Crystal  Symmetry  System  Functional  Remark  Magnetization M [Bohr magnetons per atom]  expt.
Co3Au3In2  Pm  -  hybrid DFT (HSE06)  -  0.00  -
NiPS$_{3}$  No. 12  +1% uniaxial strain along [100]  rev-vdW-DF2  -  0.00  -
Ag$_{3}$Co  No. 221  -  AM05  doubtful  0.33  -
Pd$_{6}$Gd$_{3}$Sb$_{5}$  No. 59  -  PBE+U  -  0.51  -
Cu$_{3}$Ni$_{4}$Co  No. 10  +2% biaxial strain in the (001) plane, other dimensions held  WC  -  0.43  -
rutile VO$_{2}$  -  +3.38% shear strain between [110] and [001]  HSE12s  -  0.33  -
Co3Ge2S2  R-3m  -  DFT (PBEsol)  -  0.06  -
Sr2MnReO6  Fm-3m  at 8 GPa  LAK  doubtful  0.14  Sr2MnReO6 (double perovskite, P21/c) at ambient pressure: saturation moment per atom 0.28 μB (4.2 K, at 5 T)
Na2VS2F  C2/m  -  TM  -  0.00  -
Ni$_{2}$PtCoMn$_{2}$  No. 99  -  DFT (LDA)  -  1.19  -
CuLa$_{2}$N$_{3}$  No. 71  +2.4% biaxial strain in the (100) plane, other dimensions held  DFT (PBEsol)  -  0.05  -
Ti  No. 223  -  optB88-vdW  -  0.27  -
SnAuNi$_{2}$  No. 216  on the lattice of Ni2CuSn  DFT (PBEsol)  -  0.00  -
CoMn$_{2}$Ge  No. 123  -3% biaxial strain in the (001) plane  PBEsol+SOC  -  1.17  unstrained CoMn2Ge (F-43m): saturation moment per atom 0.7475 μB (polycrystal, 5 K, SQUID)
Al$_{2}$Co$_{3}$  No. 123  +1% biaxial strain in the (001) plane  DFT (PBEsol)  -  0.38  -
Ti2FePd9  P4/mmm  +3% shear strain between [001] and [100]  DFT (PBEsol)  -  0.37  -
ZnAu$_{3}$V$_{2}$  No. 123  -  DFT (PBEsol)  -  0.00  -
NiSn$_{2}$SrF$_{8}$  No. 10  on the lattice of SrCo2NiF8  HISS  -  0.17  -
MnFe  P-6m2  P-6m2 order with 64% unlike pairs  DFT (r2SCAN)  -  3.22  -
Fe6PtNi  Fm-3m  -  BEEF-vdW  -  2.07  -
CuUSb$_{2}$  No. 129  -  DFT (PBEsol)  -  0.58  -
CuNi$_{5}$  No. 123  -  EV93  -  0.49  -
FeTiTa$_{4}$  No. 12  -  DFT (PBEsol)  -  0.01  -
Mn3P  I-4  +0.8% uniaxial strain along [001]  DFT (r2SCAN)  -  2.36  -